First-principles data

* Li2ZrMoO6 (R-3): DFT (LDA) volume 10 Å^3/atom
* MnB2 (P6/mmm), biaxially strained by +1.5% in the (0001) plane: AM05 net spin moment 0.0 Bohr magnetons per atom; vs experimental value: unstrained MnB2 (AlB2 type, P6/mmm): saturation moment per atom = 0.0833 μB (bulk magnetic measurements)
* Mn3SnC (Pm-3m), biaxially strained by -2% in the (001) plane: DFT-PBE net spin moment 0.6 Bohr magnetons per atom; vs experimental value: unstrained Mn3SnC (cubic antiperovskite, Pm-3m): saturation moment per atom = 0.234 μB (powder, 5 K, SQUID magnetization)
* Pb2ZrTiO6 (Amm2), uniaxial [010] strain of -2%: DFT-PBE conduction-band effective mass 0.34 m_e